DFT results

## MgHgO2 in R-3m, at 16 GPa
DFT-PBEsol results
average volume per atom: 12 Å³/atom

## Sc3BiSeTe5 in Cm, No. 8, ε_biax = +1% in the (100) plane
vdW-DF2 results
average volume per atom: 34 Å³/atom

## Nb4W in R-3m, No. 166
DFT-PBEsol results
average volume per atom: 17 Å³/atom

## beta-KrF2 in P4_2/mnm, No. 136, at a pressure of 0.5 GPa
BEEF-vdW results
average volume per atom: 22 Å³/atom

## CaYLiS3 in C2/m, No. 12
DFT-HSE06 results
average volume per atom: 21 Å³/atom

## Ga2O3 in Pnnm
DFT-PBEsol results
average volume per atom: 15 Å³/atom
experimental value: Ga2O3 (C2/m): volume 10.44 Å³/atom (273 K, diffraction)

## SrCdWMoO8 in I-4, No. 82
DFT-r2SCAN results
average volume per atom: 13 Å³/atom

## Nb2ZnC in P6_3/mmc, No. 194, ε_biax = +2% in the (10-10) plane
PET-OMat-S (machine-learned potential) results
average volume per atom: 15 Å³/atom